DFT results

With GGA-PBEsol, we obtain for lithium hexafluoromanganate(IV) [P-3m1] (+1% isotropic strain within the (0001) plane) a maximum spin magnetic moment on a single atom of 2.726 Bohr magnetons, a ΔE vs. the undeformed cell of 0.236 meV per atom and a mean in-plane stress σ∥ (positive = tensile) of 1.105 GPa. Calculations on LaBi2FeO6 [R3] with SCAN yield a maximum spin magnetic moment on a single atom of 4.086 Bohr magnetons. With DFT-LDA, we obtain for a 2D sheet of VSnSe4 (+2% uniaxial strain along the shortest lattice vector, other dimensions fixed) (remark: doubtful) a maximum spin magnetic moment on a single atom of 0.001 Bohr magnetons. Calculations on CsLiCoF4 [P4/mmm] with GGA-PBE yield a maximum spin magnetic moment on a single atom of 2.434 Bohr magnetons. Calculations on Eu3FeO [Pm-3m] (-3% biaxial strain in the (110) plane) with GGA-PBE yield a maximum spin magnetic moment on a single atom of 6.542 Bohr magnetons, a ΔE vs. the undeformed cell of 4.280 meV per atom and a mean in-plane stress σ∥ (positive = tensile) of -2.995 GPa. With PBE+U, we obtain for KFe2O3 [C2/m] a maximum spin magnetic moment on a single atom of 4.270 Bohr magnetons. With GGA-PBE, we obtain for GdGa2AlO6 [Cm] (lattice parameters set to InGa2AlO6 values) a maximum spin magnetic moment on a single atom of 6.760 Bohr magnetons. With PBE+U, we obtain for Eu2SrTi3O9 [P63/mmc] a maximum spin magnetic moment on a single atom of 6.700 Bohr magnetons. With PBE+U, we obtain for CuSb2VO6 [P21/c] a maximum spin magnetic moment on a single atom of 0.000 Bohr magnetons. Calculations on Sr2CrGaO5 [Ima2] with PBE+U yield a maximum spin magnetic moment on a single atom of 2.900 Bohr magnetons. Calculations on MnFeGa2F10 [C2/m] (+3% biaxial strain parallel to (001), zero out-of-plane strain) with GGA-PBE yield a maximum spin magnetic moment on a single atom of 4.111 Bohr magnetons and a mean in-plane stress σ∥ (positive = tensile) of 5.361 GPa. With GGA-PBE, we obtain for rhodochrosite (MnCO3) [R-3c] (-1% biaxial strain in the (0001) plane) a maximum spin magnetic moment on a single atom of 4.487 Bohr magnetons, a ΔE vs. the undeformed cell of 1.577 meV per atom and a mean in-plane stress σ∥ (positive = tensile) of -2.120 GPa. Experiment gives unstrained MnCO3 (calcite, R-3c) an ordered moment of 5 μB (for Mn). Calculations on Cr2NiCAs [Amm2] with GGA-PBE yield a maximum spin magnetic moment on a single atom of 1.240 Bohr magnetons. With GGA-PBE, we obtain for κ-Hf9Mo4Ni a maximum spin magnetic moment on a single atom of 0.000 Bohr magnetons. Calculations on Mn2SeTe [P-4m2] (lattice parameters set to Zn2SeTe values) with LAK yield a maximum spin magnetic moment on a single atom of 4.441 Bohr magnetons. Calculations on iron phosphorus trisulfide [C2/m] (-2.4% isotropic strain within the (001) plane) with DFT-LDA (remark: not the ground state) yield a maximum spin magnetic moment on a single atom of 0.000 Bohr magnetons and a mean in-plane stress σ∥ (positive = tensile) of -5.104 GPa. In experiments on unstrained FePS3 (monoclinic layered, C2/m), the ordered moment is 4.52 μB (single crystal, for Fe, 2 K, single-crystal neutron diffraction). With r2SCAN meta-GGA, we obtain for KLiCoO2 [C2/m] a maximum spin magnetic moment on a single atom of 2.490 Bohr magnetons. With GGA-PBEsol, we obtain for ZnMn2O4 [I41/amd] (-2.4% uniaxial strain along [001]) (remark: not the ground state) a maximum spin magnetic moment on a single atom of 3.614 Bohr magnetons, a ΔE vs. the undeformed cell of 2.324 meV per atom and a uniaxial normal stress (compression negative) of -2.639 GPa. Calculations on Rb3CrCl6 [I4/mmm] with LDA+U yield a maximum spin magnetic moment on a single atom of 3.084 Bohr magnetons. Calculations on EuIr2Ga2 [P4/nmm] with PBE+U yield a maximum spin magnetic moment on a single atom of 6.690 Bohr magnetons. With GGA-PBE, we obtain for Ti4V3Mn5 [Amm2] a maximum spin magnetic moment on a single atom of 0.000 Bohr magnetons. With DFT-LDA, we obtain for NaMnAsO4 [Pnma] (remark: not the ground state) a maximum spin magnetic moment on a single atom of 4.452 Bohr magnetons. Calculations on VGa3 [Pm-3n] with GGA-PBEsol (remark: not the ground state) yield a maximum spin magnetic moment on a single atom of 1.829 Bohr magnetons. Calculations on MgMnTe2 [P-4m2] with GGA-PBEsol (remark: not the ground state) yield a maximum spin magnetic moment on a single atom of 4.248 Bohr magnetons. Calculations on Bi2AlFeO6 [R3] (uniaxial [0001] strain of +3%) with WC (remark: not the ground state) yield a maximum spin magnetic moment on a single atom of 3.698 Bohr magnetons, a ΔE vs. the undeformed cell of 5.297 meV per atom and a uniaxial normal stress (compression negative) of 4.663 GPa. With HSE03, we obtain for 2H-silver nickelate [P63/mmc] a maximum spin magnetic moment on a single atom of 1.205 Bohr magnetons. As measured, AgNiO2 (2H delafossite, charge-ordered tripled cell, P6322) has an ordered moment of 1.552 μB (for Ni, 4 K, neutron powder diffraction). With PBE+U, we obtain for MgTiCrO5 [P-1] a maximum spin magnetic moment on a single atom of 2.060 Bohr magnetons. Calculations on Ba2CoSi3 [Fddd] with GGA-PBE yield a maximum spin magnetic moment on a single atom of 1.050 Bohr magnetons. Calculations on LaCoSi2O7 [Cmme] with PBE+U yield a maximum spin magnetic moment on a single atom of 1.990 Bohr magnetons. Calculations on Sr2MnMoO6 [P21/c] with r2SCAN meta-GGA yield a maximum spin magnetic moment on a single atom of 4.430 Bohr magnetons. Experimentally, it has an ordered moment of 4.17 μB (for Mn, 1.8 K, neutron powder diffraction). Calculations on cubic SrVO3 [Pm-3m] (spins ferromagnetic) with GGA-PBE (remark: doubtful) yield a maximum spin magnetic moment on a single atom of 0.328 Bohr magnetons. With PBE+U, we obtain for Co2FeVO6 [P-1] a maximum spin magnetic moment on a single atom of 4.260 Bohr magnetons.